Formula; Symmetry; lab value; Theory; Remark; E_f [eV/atom]
AgCo2SbTe4; I-42m, tetragonal; -; PBEsol; doubtful: two programs disagree under PBEsol; 0.13
In2SbAsS6Se2; P1, triclinic; -; HSE06; -; -0.28
niobium ruthenium germanide NbRuGe; P-6m2, hexagonal; -; revTPSS; -; -0.49
La3Ag2NiGa2Sn; Imm2, orthorhombic; -; MACE-MPA-0 (machine-learned potential); -; -0.51
C10H6P4O4; Fmmm, orthorhombic; -; r2SCAN+D3(BJ); -; -0.19
Mg4Ta4FeRu3Ni4; P-43m; -; r²SCAN; -; -0.18
intermetallic ScZrBi; I4/mmm, tetragonal; -; vdW-DF2; -; -0.34
copper zinc tin sulfide Cu2ZnSnS4; P-42c, tetragonal; Cu2ZnSnS4 (I-4): formation enthalpy -467.6 kJ/mol; MACE-MPA-0 (machine-learned potential); -; -0.46
Ba2IrAu; R3m; -; TM; doubtful: it includes the strain energy of another functional's geometry; -0.15
C10H15N3O8; P1, triclinic; -; SevenNet-0+D3(BJ) (machine-learned potential); -; -0.63
intermetallic Ni7Al; Fm-3m, cubic; -; PBEsol; -; -0.21
lanthanum yttrium bismuth antimonide La3YBiSb3; Amm2, orthorhombic; -; PBEsol; -; -1.18
Ca3As2; P63/mmc; -; LDA; doubtful: it includes the strain energy of another functional's geometry; -1.05
cadmium tin selenide Cd2SnSe3; P-3m1, trigonal; -; MACE-MPA-0 (machine-learned potential); -; -0.47
intermetallic NiCo3Ag3Cu; P-4m2, tetragonal; -; LAK; doubtful: it includes the strain energy of another functional's geometry; 0.48
intermetallic Nb3Cr8Zn; P3m1, trigonal; -; r²SCAN; doubtful: it includes the strain energy of another functional's geometry; 0.25
Ca6SnSiO2; P4/mmm, tetragonal; -; PBEsol; -; -1.63
calcium thallium oxide Ca6Tl2O; Fm-3m, cubic; -; r2SCAN+D3(BJ)-ATM; -; -0.99
CoAl6Ge2; P-6; -; MACE-MPA-0 (machine-learned potential); -; -0.08
AgHg2GaSe2S2; P1; -; r²SCAN; -; -0.40
C10H8BrAs3O2; P21/m; -; r2SCAN+rVV10; doubtful: it includes the strain energy of another functional's geometry; 0.07
strontium hafnium sulfide SrHfS3; R-3, rhombohedral; -; LDA; doubtful: it includes the strain energy of another functional's geometry; -1.93
intermetallic W5CoRu5Pt; Imm2, orthorhombic; -; SevenNet-l3i5 (machine-learned potential); -; -0.04
gadolinium zirconium oxide Gd3ZrO; P-4m2, tetragonal; -; HSE06; -; -1.01